Computed values

Task: estimate the Hartree-Fock result for LiTaOsSn [#216].
Answer: calculated smallest direct gap 6.998 eV

Task: estimate the DFT-HSE06 result for Rb3LuBr6 [R-3].
Answer: calculated smallest direct gap 5.582 eV

Q: What does DFT (LDA) give for NaMgAs [#129]?
A: The calculated smallest direct gap is 0.851 eV.

Q: What does r2SCAN+SOC give for SnO2 (tin(IV) oxide) [#61]?
A: The calculated smallest direct gap is 2.034 eV.
In the lab, SnO2 (rutile, P42/mnm) shows a band gap of 3.8 eV (powder, UV-vis-NIR diffuse reflectance).

Task: estimate the DFT (LDA) result for cubic caesium silver bismuth chloride.
Answer: calculated smallest direct gap 2.598 eV

Q: What does RS-DDH give for ilmenite-type zinc metagermanate [#148] (-1.5% biaxial strain parallel to (11-20))?
A: The calculated smallest direct gap is 5.443 eV.

Task: estimate the DD-r2SCANH result for MgZn4SSe4 [#119] (+1% strain applied along the [001] axis).
Answer: calculated smallest direct gap 3.187 eV

Q: What does LAK give for MgZn2O3 [#139] (+2.25% biaxial strain parallel to (001))?
A: The calculated smallest direct gap is 3.340 eV.
Experimentally, MgZn2O3 (alloy, P63mc) has a band gap of 3.99 eV (film, optical transmission).